Simulation summary

Formula, Space group, System, measured, Method, Remark, Result
Sr2CoO3Br, P21/m, -, -, r²SCAN+U+rVV10, -, shear modulus of elasticity 32 GPa; elastic modulus 79 GPa
Gd2Mo2O7, I41/a, -, -, r²SCAN+U, -, density 7.35 g/cc; decomposition energy (negative if stable) -30 meV atom⁻¹
Ba2Sr2Ca(BO3)3Cl, C222_1, -, -, DD-RSH-CAM with spin-orbit coupling, -, calculated bandgap 7.80 eV
TiV2O4, P2/m, -, -, r²SCAN+U, -, maximum local moment m_max 2.04 Bohr magnetons; magnetisation μ_0M 0.00 T; ferromagnetic stabilization energy relative to the lowest competing magnetic order -161 meV per magnetic atom
CuAl2Sn2P5, C2, -, -, r²SCAN+rVV10, -, atomic volume 21.6 Å3/atom
Pt3Ge7Ru4O21, Cmc2_1, spin-restricted, -, r²SCAN, -, ΔH_f -1.24 eV per atom
Zr3Cu5, P2_1, -, -, r²SCAN, the magnetic order is undecided, maximum local moment m_max 0.13 Bohr magnetons; magnetisation μ_0M 0.03 T; abs(P(E_F)) 3 %
Nb5Co4Ge, C2/m, -, -, r²SCAN, -, maximum local moment m_max 1.66 Bohr magnetons; magnetisation μ_0M 0.05 T; abs(P(E_F)) 5 %
La2NiIrO6, P2_1/c, -, -, r²SCAN+U, -, K_0 172 GPa
ZrFe2Ge2(0 0 1), I4/mmm, -, -, r²SCAN, -, surface energy 1.50 J/m^2
pure-silica chabazite (SiO2), R-3m, -, "SiO2 (P42/mnm): optical gap 8.75 eV (single crystal, 290 K, optical absorption threshold)", HSE06, -, calculated minimum direct energy gap 7.56 eV
GeIrF8, Pc, -, -, r²SCAN+rVV10, the magnetic order is undecided, net magnetic moment μ 0.10 μB per atom
TaNiSn, F-43m, -, -, r²SCAN, -, atomic volume 17.6 Å3/atom
YPtTiTe5, P3, -, -, r²SCAN+rVV10, -, net magnetic moment μ 0.00 μB per atom
ErMo3, P2_1/c, -, -, r²SCAN, 4f levels left out, calculated bandgap 0.00 eV
Mg2NbN3(10-13), P-3m1, -, -, r²SCAN, -, surface energy 1.14 J/m^2
Ni2SnTe3, Pc, -, -, r²SCAN+rVV10, -, net magnetic moment μ 0.00 μB per atom
BiRuTaO7, P21, -, -, r²SCAN+rVV10, -, density 7.77 g/cc; decomposition energy (negative if stable) 67 meV atom⁻¹; cohesive energy E_c 5.55 eV per atom
TiV2S7, P2_1/m, -, -, r²SCAN+rVV10, the magnetic order is undecided, maximum local moment m_max 1.28 Bohr magnetons; magnetisation μ_0M 0.00 T; abs(P(E_F)) 0.00 %; ferromagnetic stabilization energy relative to the lowest competing magnetic order 0.0 meV per magnetic atom
Cr2B, I4/mcm, "(310) surface, no spin", Cr2B (phase not stated): work function 2.46 eV (thermionic emission), r²SCAN, -, workfunction 4.66 eV
nickel rhodite, Imma, -, -, r²SCAN+U, -, maximum local moment m_max 1.63 Bohr magnetons; magnetisation μ_0M 0.00 T; ferromagnetic stabilization energy relative to the lowest competing magnetic order -5.1 meV per magnetic atom
AlF3, P6322, -, "AlF3 (R-3c): density 3.07 g/cm³ (288 to 298 K), cohesive energy 2067.5 kJ/mol (298 K, enthalpy of atomisation at 298.15 K)", r²SCAN, -, density 3.59 g/cc; cohesive energy E_c 5.38 eV per atom
SrLaCuN2, Cmcm, -, -, r²SCAN, -, net magnetic moment μ 0.00 μB per atom
Tc3Mn4Os, Pm, -, -, r²SCAN, -, ΔH_f -0.02 eV per atom